crystal  space group  case  theory  remark  highest Γ-point phonon frequency [cm-1]  observed
Cd2SnPbAs4  I-42m  -  r²SCAN  without LO-TO splitting  219  -
AlGaTe₃  Cc, monoclinic  +1% isotropic strain within the (100) plane  HSE06  without LO-TO splitting  340  -
ordered Sc₀.₅Ga₀.₅N  R3m, rhombohedral  in the ScAlN₂ lattice  PBEsol  without LO-TO splitting  719  -
InVO₂  R3̄m, rhombohedral  -  HSE03  without LO-TO splitting  611  -
ordered Cd₀.₂Hg₀.₈Se  I4̄, tetragonal  -  MACE-MPA-0 (machine-learned potential)  without LO-TO splitting  158  -
Ta₂WO₈  Cm, monoclinic  +2.25% isotropic strain within the (001) plane  PBEsol  without LO-TO splitting  887  -
HgTe  P3₂21, trigonal  -  PBEsol  without LO-TO splitting  165  HgTe (zinc blende, F-43m): highest zone-centre phonon = 116 cm⁻¹ (film, 1.5 K, resonant Raman scattering)
rock-salt SrO  Fm-3m  +0.8% biaxial strain in the (001) plane  r2SCAN+D3(BJ)-ATM  without LO-TO splitting  231  unstrained SrO (Fm-3m): highest zone-centre phonon = 224.2 cm⁻¹ (TO mode)
CaSn₂Se₃  Immm, orthorhombic  shear strain of +1.5% between the [001] and [010] directions  r²SCAN  doubtful: the cell may not be fully relaxed; without LO-TO splitting  186  -
L10 VPt  -  -  PET-OMat-S (machine-learned potential)  without LO-TO splitting  216  -
TaSi  Pnma, orthorhombic  +1% strain along the [001] axis, no transverse cell relaxation  PBEsol  without LO-TO splitting  437  -
V₅Si  Cmmm, orthorhombic  -  PET-OMAD-S (machine-learned potential)  without LO-TO splitting  391  -